## 2H-SiGe
GFN1-xTB (tight binding) results
mean atomic volume: 23 Å3/atom

## cubic Sn2SiO4 in Fd-3m
PET-OMat-S (machine-learned potential) results
mean atomic volume: 14 Å3/atom

## trigonal Pt2Cu in P-3m1
EAM (force field) results
mean atomic volume: 14 Å3/atom

## A-type Y2O3 in P-3m1
PET-OMAD-S (machine-learned potential) results
mean atomic volume: 13 Å3/atom
observed: Y2O3 (Ia-3): volume = 14.89 Å³/atom (diffraction)

## tetragonal MgZnO2 in P-4m2, biaxially strained by -0.8% in the (100) plane
DFT-PBE results
mean atomic volume: 12 Å3/atom

## cubic boron nitride in F-43m, under uniaxial strain of -1.2% in the [110] direction
PET-OMat-S (machine-learned potential) results
mean atomic volume: 6 Å3/atom
observed: unstrained BN (F-43m): volume = 5.91 Å³/atom (diffraction)

## hexagonal ScAuGe in P6_3mc
PET-OMAD-S (machine-learned potential) results
mean atomic volume: 18 Å3/atom
observed: volume = 18.34 Å³/atom (diffraction)

## rock-salt SrSe in Fm-3m, -3.6% biaxial strain in the (001) plane
DFT-PBEsol results
mean atomic volume: 28 Å3/atom
observed: unstrained SrSe (Fm-3m): volume = 30.23 Å³/atom (diffraction)

## trigonal InAlN2 in P3m1, biaxially strained by -1.6% in the (0001) plane
DFT-PBEsol results
mean atomic volume: 13 Å3/atom

## zinc monoselenide
LAK results
mean atomic volume: 24 Å3/atom
observed: volume = 22.76 Å³/atom (diffraction)

## burnt lime, biaxially strained by +1.2% in the (001) plane
rigid-ion Morse (force field) results
mean atomic volume: 14 Å3/atom
observed: unstrained CaO (Fm-3m): volume = 13.92 Å³/atom (298 K, diffraction)

## rhombohedral La2C in R-3m
DFT-PBE results
mean atomic volume: 28 Å3/atom

## zinc-blende boron monophosphide, biaxially strained by -4.5% in the (111) plane
PBE+D3(BJ) results
mean atomic volume: 11 Å3/atom
observed: unstrained BP (F-43m): volume = 11.77 Å³/atom (diffraction)

## cubic boron monoarsenide in F-43m, biaxially strained by +2.4% in the (111) plane
GFN1-xTB (tight binding) results
mean atomic volume: 14 Å3/atom
observed: unstrained BAs (F-43m): volume = 13.63 Å³/atom (diffraction)

## B2 RuGa in Pm-3m, external pressure of 6 GPa
DFT-r2SCAN results
mean atomic volume: 13 Å3/atom
observed: RuGa (Pm-3m) at ambient pressure: volume = 13.64 Å³/atom (diffraction)

## hexagonal CaHg2 in P6/mmm
DFT-PBEsol results
mean atomic volume: 25 Å3/atom

## B2 ruthenium monoaluminide, external pressure of 2.5 GPa
PET-OMAD-S (machine-learned potential) results
mean atomic volume: 13 Å3/atom
observed: RuAl (Pm-3m) at ambient pressure: volume = 13.39 Å³/atom (diffraction)

## alpha-germanium(II) telluride in R3m, biaxially strained by +2.4% in the (0001) plane
DFT-r2SCAN results
mean atomic volume: 29 Å3/atom
observed: unstrained GeTe (Fm-3m): volume = 27.27 Å³/atom (diffraction)

## antifluorite Na2S in Fm-3m, at 4 GPa
DFT-PBE results
mean atomic volume: 21 Å3/atom
observed: Na2S (Fm-3m) at ambient pressure: volume = 23.39 Å³/atom (diffraction)

## CsCl-type ScAg, external pressure of 7.5 GPa
DFT-PBEsol results
mean atomic volume: 18 Å3/atom
observed: ScAg (Pm-3m) at ambient pressure: volume = 19.86 Å³/atom (diffraction)

## HgF2 in Fm-3m
MACE-MPA-0 (machine-learned potential) results
mean atomic volume: 15 Å3/atom
observed: volume = 14.17 Å³/atom (diffraction)

## hexagonal YCdGe in P6_3/mmc
DFT-PBE results
mean atomic volume: 23 Å3/atom

## cubic ZrPdSi in F-43m
DFT-PBEsol results
remark: doubtful
mean atomic volume: 18 Å3/atom

## rhombohedral NaTaN2 in R-3m
PET-OMAD-S (machine-learned potential) results
mean atomic volume: 12 Å3/atom